compound & space group & case & functional & remark & result & experimental value \\
\hline
RbKAl$_{2}$F$_{8}$ & No. 65 & - & PBEsol & - & unit-cell edge length a 7.199 Å; lattice parameter b 7.200 Å; unit-cell parameter c 6.240 Å & - \\
Ag$_{2}$CuSn & No. 6 & - & PBEsol & - & unit-cell edge length a 5.045 Å; lattice parameter b 4.582 Å; unit-cell parameter c 5.818 Å; density 9.832 g/cc; average nearest-neighbor distance ⟨d$_{NN}$⟩ 2.764 Å; β angle of the conventional unit cell 91.41 ° & - \\
siderite (FeCO$_{3}$) & - & - & PBEsol & - & unit-cell edge length a 4.679 Å; unit-cell parameter c 14.87 Å; density 4.093 g/cc; average nearest-neighbor distance ⟨d$_{NN}$⟩ 1.459 Å; mean bond length at the Fe site for 6-fold coordination 2.110 Å & a = 4.689, c = 15.373 Å (siderite, calcite type), density 3.96 g/cm³ (siderite, specific gravity) \\
Ba$_{2}$YTaO$_{6}$ & No. 225 & - & PBE & - & unit-cell edge length a 8.516 Å; density 6.888 g/cc; average nearest-neighbor distance ⟨d$_{NN}$⟩ 2.236 Å; separation of the closest pair of atoms 2.013 Å & a = 8.423 Å (powder, X-ray diffraction) \\
Ba$_{2}$SrWO$_{6}$ & No. 148 & - & r²SCAN & - & unit-cell edge length a 6.137 Å; unit-cell parameter c 14.65 Å & - \\
BaZrPI & No. 160 & - & PBEsol & - & unit-cell edge length a 4.064 Å; unit-cell parameter c 23.57 Å; density 5.711 g/cc; average nearest-neighbor distance ⟨d$_{NN}$⟩ 2.831 Å; separation of the closest pair of atoms 2.585 Å & - \\
In3As2Sb & Pm & - & PBE & - & unit-cell edge length a 7.775 Å; lattice parameter b 4.480 Å; unit-cell parameter c 10.96 Å & - \\
BaHCl & - & film, in (100) orientation,, about 9 Å thick & PBEsol & - & unit-cell edge length a 4.344 Å; lattice parameter b 7.092 Å; height difference Δz between the highest and lowest atoms 6.546 Å & - \\
B$_{2}$CTe & - & 2D sheet & PBEsol & doubtful: the k-mesh, or the interpolation on it, may be too coarse & unit-cell edge length a 3.028 Å & - \\
NiAs-type PtSn & - & - & PBEsol & - & unit-cell edge length a 4.125 Å; unit-cell parameter c 5.441 Å; density 13.00 g/cc; average nearest-neighbor distance ⟨d$_{NN}$⟩ 2.731 Å; separation of the closest pair of atoms 2.720 Å & a = 4.1, c = 5.42 Å (NiAs type), density 13.18 g/cm³ (niggliite, nickeline group) \\
SiSn & No. 216 & - & PBE & - & unit-cell edge length a 6.071 Å; density 4.358 g/cc; average nearest-neighbor distance ⟨d$_{NN}$⟩ 2.629 Å; mean bond length at the Sn site for 4-fold coordination 2.629 Å & - \\
CuPt-ordered GaAlAs$_{2}$ & - & indium-for-gallium substitution (In$_\text{Ga}$), 1 in 7 & PBE & - & unit-cell edge length a 4.081 Å; unit-cell parameter c 19.98 Å; average distance from the dopant site to its 4 nearest neighbors 2.638 Å; ΔV$_{atom}$/V$_{atom}$ 1.546 % & - \\
Ni$_{2}$MnIn & No. 225 & - & PBEsol & - & unit-cell edge length a 5.957 Å & a = 6.067 Å (L2_1 Heusler, cubic, 293 K, X-ray diffraction) \\
Sn$_{2}$ZnO$_{3}$ & No. 11 & - & PBE+D3(BJ) & - & unit-cell edge length a 5.983 Å; lattice parameter b 4.020 Å; unit-cell parameter c 8.679 Å & - \\
NaSn$_{5}$ & No. 113 & aluminum-for-tin substitution (Al$_\text{Sn}$) (9-fold site), 1 in 20 & r²SCAN & - & unit-cell edge length a 6.275 Å; unit-cell parameter c 9.067 Å; average distance from the dopant site to its 9 nearest neighbors 3.280 Å; ΔV$_{atom}$/V$_{atom}$ -1.012 % & - \\
ScAlO$_{3}$ perovskite & No. 62 & yttrium-for-scandium substitution (Y$_\text{Sc}$), 1 in 8 & PBEsol & - & unit-cell edge length a 5.246 Å; lattice parameter b 7.229 Å; unit-cell parameter c 4.957 Å; average distance from the dopant site to its 8 nearest neighbors 2.342 Å; ΔV$_{atom}$/V$_{atom}$ 1.301 % & - \\
NaSi & No. 15 & germanium-for-silicon substitution (Ge$_\text{Si}$) (site 1 of 2), 1 in 16 & PBEsol & - & unit-cell edge length a 11.96 Å; lattice parameter b 6.403 Å; unit-cell parameter c 10.94 Å; average distance from the dopant site to its 3 nearest neighbors 2.485 Å; ΔV$_{atom}$/V$_{atom}$ 0.139 % & - \\
ZrTiSiGe & Pm & Al substituting for Si (next to 2 Ge, 4 Ti and 3 Zr), 12.5% Al & PBEsol & - & unit-cell edge length a 5.215 Å; lattice parameter b 3.734 Å; unit-cell parameter c 13.62 Å; average distance from the dopant site to its 9 nearest neighbors 2.715 Å; ΔV$_{atom}$/V$_{atom}$ 0.658 % & - \\
monoclinic ZrO$_{2}$ & - & niobium-for-zirconium substitution (Nb$_\text{Zr}$), 12.5% Nb & PBE & - & unit-cell edge length a 5.174 Å; lattice parameter b 5.222 Å; unit-cell parameter c 5.377 Å; average distance from the dopant site to its 7 nearest neighbors 2.139 Å; ΔV$_{atom}$/V$_{atom}$ -0.846 % & - \\
cubic SrSnO3 & Pm-3m & Bi substituting for Sn, 1 in 8 & PBE & - & unit-cell edge length a 4.146 Å; average distance from the dopant site to its 6 nearest neighbors 2.128 Å; ΔV$_{atom}$/V$_{atom}$ 2.777 % & - \\
Sn$_{2}$S$_{2}$TeSe & - & 2D sheet & PBEsol & - & unit-cell edge length a 3.757 Å; average nearest-neighbor distance ⟨d$_{NN}$⟩ 2.656 Å; height difference Δz between the highest and lowest atoms 3.350 Å; mean bond length at the Se site for 3-fold coordination 2.684 Å; mean bond length at the Te site for 3-fold coordination 2.903 Å & - \\
HfZr2N3 & Immm & - & PBEsol & - & unit-cell edge length a 3.205 Å; lattice parameter b 4.531 Å; unit-cell parameter c 9.627 Å; density 9.573 g/cc; average nearest-neighbor distance ⟨d$_{NN}$⟩ 2.250 Å; separation of the closest pair of atoms 2.233 Å & - \\
CaCH$_{2}$O$_{3}$Cl & No. 12 & - & PBEsol & - & unit-cell edge length a 9.774 Å; lattice parameter b 7.256 Å; unit-cell parameter c 6.921 Å; density 2.471 g/cc; average nearest-neighbor distance ⟨d$_{NN}$⟩ 1.412 Å; β angle of the conventional unit cell 131.1 ° & b = 7.38 Å (single crystal, 297 K, single-crystal X-ray diffraction, on the paper's own axes) \\
FeCo$_{2}$Ni & No. 123 & gold-for-nickel substitution (Au$_\text{Ni}$), 25% Au & PBEsol & - & unit-cell edge length a 3.528 Å; unit-cell parameter c 3.536 Å; average distance from the dopant site to its 12 nearest neighbors 2.556 Å; ΔV$_{atom}$/V$_{atom}$ 4.155 % & - \\